First-principles data

- BaInAlGe2 (P3m1): WC formation energy -0.36 eV/atom
- tetragonal Al2GaIn2As5 (I-4m2, #119): TPSSh theoretical band gap 1.21 eV
- rhombohedral CsRb4H5 (R-3m, #166): TM theoretical smallest direct gap 2.522 eV
- trigonal AlGa2As3 (P3m1, #156), pressurized to 4 GPa: PBEsol (remark: without LO-TO splitting) highest zone-center phonon frequency 386 cm-1
- K2Te (P4/nmm): PBEsol volume 40.6 Å³/atom; vs experimental value: K2Te (Fm-3m): volume 46.50 Å³/atom (diffraction)
- tetragonal CdAgAsO4 (I-4, #82): r²SCAN volume 16.6 Å³/atom
- tetragonal AlGa2InSb4 (P-42m, #111): r²SCAN density 5.227 g/cm³, mean distance to the nearest neighbour 2.691 Å, lattice constant a 6.244 Å, lattice constant c 6.259 Å, mean distance from the Sb site to its 4 nearest neighbours 2.707 Å
- cubic CoRuMgSi (F-43m, #216): HSE06 (remark: doubtful: it includes the strain energy of another functional's geometry) formation energy -0.33 eV/atom